First-principles data

Li2Mn2O12P3 in P2_1/c, monoclinic was studied in r²SCAN+U, where its E_form equals -2.37 eV/atom.
epsilon-FeSi was studied in r²SCANh, where its E_form equals -0.15 eV/atom. Measurements on it find a formation enthalpy of -80.3 kJ/mol (298 K).
La5Sn2Te2 in Cmce, orthorhombic was studied in r2SCAN, where its E_form equals -1.28 eV/atom.
T2-Al2C2Mg was studied in r²SCAN+rVV10, where its E_form equals -0.20 eV/atom.
Within r²SCAN+rVV10, Ca2Cl3F in Ibam is found to have an E_form of -3.14 eV/atom.
Al8Hf24N15 in P3m1, trigonal (spin polarisation off) was studied in r2SCAN, where its E_form equals -1.36 eV/atom.
Hf4CoN2 in Cmcm was studied in r2SCAN, where its E_form equals -1.27 eV/atom.
Within r2SCAN, ReSi7O16 in P1 is found to have an E_form of -2.72 eV/atom.
Within r²SCAN+D4, BTb in Cmcm, orthorhombic is found to have an E_form of -0.48 eV/atom.
Within r²SCAN+rVV10, Li2Ga7 in C2/m is found to have an E_form of -0.22 eV/atom.
Ba3Mn2S6 in I4/mmm was studied in r2SCAN, where its E_form equals -1.75 eV/atom.
CTeZr3 in Cmcm, orthorhombic was studied in r²SCAN+rVV10, where its E_form equals -0.93 eV/atom.
Ca5Al5Sn in P-6m2 was studied in r2SCAN, where its E_form equals -0.43 eV/atom.
Within r2SCAN, Ni2Pr3Sn7 in Cmmm, orthorhombic is found to have an E_form of -0.61 eV/atom.
Ba8O2Pt in C2/m, monoclinic was studied in r2SCAN, where its E_form equals -1.10 eV/atom.
AuSb in Pmma, orthorhombic was studied in r²SCAN+rVV10, where its E_form equals 0.05 eV/atom.
Within r²SCAN+rVV10, B3LiS6Sr in Cc, monoclinic is found to have an E_form of -1.04 eV/atom.
Within r²SCAN+rVV10, In3Lu5 in P6_3/mcm, hexagonal is found to have an E_form of -0.45 eV/atom.
Within r2SCAN, F48Ga8Ta7V in P1, triclinic is found to have an E_form of -3.01 eV/atom.
NbO4Rh in I4_1md, tetragonal was studied in r2SCAN, where its E_form equals -2.08 eV/atom.
Ag23Cu17 in P1, triclinic was studied in r2SCAN, where its E_form equals 0.11 eV/atom.
Ag2InGaTe4 in I-4 was studied in r²SCANh, where its E_form equals -0.40 eV/atom.
rock-salt MnO was studied in HSE06, where its E_form equals -1.89 eV/atom. As measured, it has a formation enthalpy of -385.1 kJ/mol, or -1.996 eV/atom (cubic, 298 K).
Pb2BrCl3 in C2/m was studied in r²SCAN+rVV10, where its E_form equals -1.29 eV/atom.
orthorhombic GeRh was studied in LDA, where its E_form equals -0.59 eV/atom. Experiment gives it a formation enthalpy of -113.8 kJ/mol, or -0.5897 eV/atom (direct synthesis calorimetry).
Bi2In5Te in Cm, monoclinic was studied in r²SCAN+rVV10, where its E_form equals -0.08 eV/atom.
Sr5Al10Si14O48 in P1 was studied in HSE06, where its E_form equals -3.08 eV/atom.
Cd2OTe in I-42d, tetragonal was studied in r2SCAN, where its E_form equals -0.79 eV/atom.
Within r²SCAN+rVV10, CsCl-type BeTi is found to have an E_form of -0.16 eV/atom.
Within r2SCAN, BiGa2S4 in P4/nnc, tetragonal is found to have an E_form of -0.72 eV/atom.
Within r²SCANh, Ag16BiCa7Se16 in P-3m1, trigonal is found to have an E_form of -0.92 eV/atom.
Within r2SCAN, CHf2Tl MAX phase is found to have an E_form of -0.72 eV/atom.